Q: What does rSCAN give for argutite (GeO2)?
A: The volume is 9.3 Å³/atom.
As measured, it has a volume of 9.22 Å³/atom (diffraction).